Task: estimate the HSEsol result for HfAg5 (P4/mmm) (-1% biaxial strain in the (001) plane).
Answer: calculated band gap E_g 0.00 eV

Q: What does DFT (r2SCAN) give for tetragonal Sc2NbAlC (P4/mmm) (on the lattice of Sc2ZrAlC)?
A: The calculated band gap E_g is 0.00 eV.

Task: estimate the MS2 result for hcp aluminum (P63/mmc) (+1.6% uniaxial strain along [0001], other dimensions held).
Answer: calculated band gap E_g 0.00 eV
Measurements on unstrained Al (Fm-3m) find a band gap of 0 eV (a metal, no gap).

Q: What does vdW-DF3-opt1 give for alpha-platinum(IV) oxide (P-3m1)?
A: The calculated band gap E_g is 1.27 eV.
Experiment gives PtO2 (P-3m1) a band gap of 1.3 eV (film, optical).

Q: What does hybrid DFT (HSE06) give for tetragonal Al4NSb3 (I-42m) (+4.5% uniaxial strain along [110])?
A: The calculated band gap E_g is 0.31 eV.

Q: What does AM05 give for tetragonal Ta8Al (I4/mmm)?
A: The calculated band gap E_g is 0.00 eV.

Task: estimate the HSEsol result for Sn7Si (R3m).
Answer: calculated band gap E_g 0.00 eV

Q: What does hybrid DFT (HSE06) give for rhombohedral LiScSn2O6 (R3) (on the lattice of LiAlSn2O6)?
A: The calculated band gap E_g is 4.97 eV.